First-principles data

compound  space group  case  functional  remark  result  lab value
ZnY2F8  C2/m, no. 12  -  HSE06  -  calculated direct band gap 8.869 eV  -
ordered In0.25Ga0.75N  R3m, no. 160  +1.5% shear, axes [1-100] and [11-20]  HSE06  -  calculated direct band gap 1.715 eV; strain energy 0.927 meV/atom; σ_shear 1.599 GPa  In0.25Ga0.75N (alloy, P63mc): band gap 2.55 eV (film, 105 nm, 295 K, optical transmission)
Rb3Cl2Br  P-3m1  -  r2SCAN0  -  calculated direct band gap 6.609 eV  -
InAl4N2P3  R3m  -  r2SCAN  -  calculated direct band gap 0.207 eV  -
In4PAsSb2  Amm2, no. 38  -  HSE06  -  calculated direct band gap 0.199 eV; shear modulus (VRH average) 27.13 GPa; E_Hill 69.35 GPa; VRH Poisson's ratio 0.278; Vickers hardness (empirical model) 4.097 GPa; longitudinal sound speed in the polycrystalline material 4.030 km/s  -
Nb2O5  C2/m, no. 12  under uniaxial strain of +1.6% in the [100] direction  r2SCAN+rVV10  doubtful: it relaxed to a cell whose proportions differ from the given one's by over 8%  calculated direct band gap 3.039 eV  unstrained Nb2O5 (orthorhombic, Pbam): band gap 3.5 eV
GaAlTeS  P3m1  -2.4% biaxial strain in the (0001) plane  GAM  -  calculated direct band gap 1.149 eV  -
cubic spinel CdIn2O4  -  under uniaxial strain of +1% in the [001] direction  HSE06  -  calculated direct band gap 2.604 eV; strain energy 0.419 meV/atom; axial stress under uniaxial loading (tensile positive) 0.975 GPa  -
ordered Ca0.25Sr0.75S  P4/mmm, no. 123  +3% (100) biaxial strain, out-of-plane dimension fixed  HSE06  -  calculated direct band gap 3.488 eV  -
LaGaIn2O6  R-3, no. 148  -  DSH  -  calculated direct band gap 5.433 eV  -
ordered In0.75Ga0.25Sb  P-4m2, no. 115  -  HSE06  -  calculated direct band gap 0.270 eV  -
ordered AuBr0.5I0.5  P-421m, no. 113  -  GW (G0W0 from HSE06)  -  calculated direct band gap 2.819 eV  -
GePb2Te3  P-3m1, no. 164  pressurized to 2 GPa  HSE06  -  calculated direct band gap 0.927 eV  -
RbTlPdF3Br  Pm  -  evGW0@r2SCAN  -  calculated direct band gap 4.651 eV  -
NaLuO2  P63/mmc, no. 194  under uniaxial strain of -2% in the [1-100] direction  B1WC  -  calculated direct band gap 5.080 eV  -
HfZr2S2Se2Te2  Cm, no. 8  +2.4% (001) biaxial strain, out-of-plane dimension fixed  HISS  doubtful  calculated direct band gap 0.416 eV  -
InSBr  Pmn21, no. 31  -  BEEF-vdW  -  calculated direct band gap 1.539 eV  -
MgZn7S5Se3  P3m1  -  HSE06  -  calculated direct band gap 2.687 eV  -
Lu2C3N6  C2/m  on the lattice of Y2C3N6  HSE06  -  calculated direct band gap 3.877 eV  -
SnPb3STeSe2  Pmm2, no. 25  uniaxial ε_[100] = +2%, ε⊥ = 0  PBEsol  doubtful: the gap is so narrow that the bands may be crossed or inverted  calculated direct band gap 0.135 eV  -
KMgBi  P4/nmm, no. 129  pressurized to 8 GPa  RS-DDH  -  calculated direct band gap 1.927 eV  KMgBi (P4/nmm) at ambient pressure: band gap 0.02 eV (single crystal, 5.2 K, scanning tunnelling spectroscopy)
Ag2TeI6  P-31m, no. 162  -  LDA  -  calculated direct band gap 0.704 eV  -
Rb2GeSeTe  P21/m, no. 11  -  HSE06  -  calculated direct band gap 1.623 eV  -
MgCdSTe  R3m, no. 160  -  DD-r2SCANH  -  calculated direct band gap 2.050 eV  -
Ga6BAs7  R3m, no. 160  -  revPBE0  -  calculated direct band gap 1.243 eV  -
HfS3  P21/m  +2% uniaxial strain along [100]  MS2  -  calculated direct band gap 1.342 eV  HfS3 (monoclinic ZrSe3-type, P21/m): smallest direct gap 2.3 eV (nanostructure, UV-vis-NIR absorption)
LuHAt2  P63/mmc  -  r2SCAN+D3(BJ)  -  calculated direct band gap 3.179 eV  -
Mg2CdZnTe4  Pmm2, no. 25  +3.38% shear, axes [010] and [100]  HSE06  -  calculated direct band gap 2.335 eV  -
KNaZnTe2  I-4m2, no. 119  -  GW (G0W0 from r2SCAN)  -  calculated direct band gap 2.288 eV  -
LaSH  P-6m2, no. 187  -  AM05  -  calculated direct band gap 2.399 eV  -
ScCu2GaO4  P-3m1  +2.25% biaxial strain in the (0001) plane, other dimensions held  RS-DDH  -  calculated direct band gap 3.309 eV  -
RbCdInI6  P312  -  LDA  -  calculated direct band gap 1.619 eV  -